When AgAu2VSe4 [P-42m] is calculated with r2SCAN, the volume is 27.8 Å³/atom. When Nb3WCN3 [P3m1] is calculated with MACE-MPA-0 (machine-learned potential), the volume is 10.8 Å³/atom. We ran PET-OMat-S (machine-learned potential) on TaCrFe2Ir12 [Pmm2] (remark: not the ground state) and found that its volume is 14.3 Å³/atom. When SrTiNiAs2 [I-4m2] is calculated with PBEsol, the volume is 19.5 Å³/atom. When Ta2S3 [P2_1/m] is calculated with r2SCAN, the volume is 17.8 Å³/atom. We ran PBEsol on Zn4SnSiGe2P8 [Cm] and found that its volume is 20.2 Å³/atom. We ran LDA on MgLa2Zn3 [P4/mmm] and found that its volume is 21.4 Å³/atom. We ran HSE06 on K2AuCoO4 [Amm2] and found that its volume is 18.8 Å³/atom. When TaAlB [Cmcm] is calculated with PBEsol, the volume is 12.4 Å³/atom. We ran MEAM (force field) on MnCo2 [Cmcm] and found that its volume is 11.2 Å³/atom. We ran HSE06 on KCaP [P4/nmm] and found that its volume is 31.5 Å³/atom. When MnAlGe (manganese aluminum germanide) [I4mm] is calculated with TM, the volume is 12.7 Å³/atom. When MnAlGe (P4/nmm) is measured, the volume is 15.15 Å³/atom (diffraction). When Rb4SeTe [R-3m] is calculated with MACE-MPA-0+D3(BJ) (machine-learned potential), the volume is 46.5 Å³/atom. We ran r2SCAN on Nb2RhAl3 [P6_3/mmc] and found that its volume is 15.4 Å³/atom. When Cu4Zn2Ge2S4Te3Se [P1] is calculated with HSE06, the volume is 22.2 Å³/atom. When BaAuBiSe3 [P21/m] is calculated with PET-OMAD-S (machine-learned potential), the volume is 28.6 Å³/atom. When Rb2SnZn2Te4 [C2/m] is calculated with HSE06, the volume is 34.8 Å³/atom. We ran MACE-MPA-0 (machine-learned potential) on La3Pt2NiZnSn2 [Amm2] and found that its volume is 23.0 Å³/atom. When Ag2In [I4_1/amd] is calculated with r2SCAN, the volume is 18.9 Å³/atom. We ran PET-OMat-S (machine-learned potential) on FePtNi2 [I-4m2] and found that its volume is 12.3 Å³/atom. When W2MoCo3 [Pmm2] is calculated with PET-OMat-S (machine-learned potential), the volume is 13.3 Å³/atom. We ran SOGGA on Zr2NbVN4 [P1] and found that its volume is 10.7 Å³/atom. We ran PET-OMat-S (machine-learned potential) on Cs5HBr4 [I4/mmm] and found that its volume is 48.3 Å³/atom. When La2Al2Pb3Ge [P3m1] is calculated with LDA (remark: doubtful: this method may have relaxed the cell to another structure than the given one), the volume is 26.6 Å³/atom. When CuNiO2 [I4122] is calculated with r2SCAN, the volume is 10.2 Å³/atom. We ran PBEsol on ZrRhAs [F-43m] and found that its volume is 18.3 Å³/atom. We ran MACE-MPA-0 (machine-learned potential) on Nb2V3W3 [Cmmm] and found that its volume is 15.7 Å³/atom. When Ag2HgBr4 (silver tetrabromomercurate(II)) [I-4] is calculated with r2SCAN+SOC, the volume is 31.6 Å³/atom. When Ba6Au3AsP2 [Immm] is calculated with PET-OMat-S+D3(BJ) (machine-learned potential), the volume is 30.4 Å³/atom. We ran HSE06 on Ca2Zn7Cu5Ge4 [Fmm2] and found that its volume is 16.3 Å³/atom. We ran r2SCAN+SOC on TaV2Si6 [C222] and found that its volume is 13.2 Å³/atom. When HfRh6Al5 [Cmmm] is calculated with PBEsol, the volume is 13.8 Å³/atom.